Benchmark for LiCu2P2 (I4/mmm)

Volume
- calculated, rev-vdW-DF2: 14.33 Å³/atom
- calculated, PET-OMat-S (machine-learned potential): 14.37 Å³/atom
- calculated, DFT (LDA): 13.58 Å³/atom
- calculated, PBE+D3(BJ): 13.87 Å³/atom
- calculated, SevenNet-l3i5 (machine-learned potential): 14.35 Å³/atom
- calculated, DFT-PBEsol: 13.93 Å³/atom
- calculated, DFT-PBE: 14.49 Å³/atom
- calculated, DFT-r2SCAN: 14.11 Å³/atom
- calculated, MACE-MPA-0 (machine-learned potential): 14.56 Å³/atom
- calculated, r2SCAN+rVV10: 14 Å³/atom
- lab: 14.43 Å³/atom (diffraction)

Lattice constant c
- calculated, DFT-PBEsol: 9.441 Å
- calculated, DFT-PBE: 9.534 Å
- calculated, DFT-r2SCAN: 9.475 Å
- lab: 9.55 Å (diffraction)

Lattice constant a
- calculated, DFT-PBE: 3.899 Å
- calculated, DFT-PBEsol: 3.841 Å
- calculated, DFT-r2SCAN: 3.854 Å
- lab: 3.887 Å (diffraction)